DFT-r2SCAN predicts that O2 Rb1 Sc1 (P6$_3$/mmc, #194) has a volume per atom of 14.6 Å³ per atom. In experiments on it, the volume is 14.63 Å³/atom (diffraction).
DFT-r2SCAN gives Ac1 O6 Pa1 Ra2 (C2/m, #12) a crystallographic density D$_x$ of 8.72 g/cc and an atomization energy per atom of 6.46 eV/atom.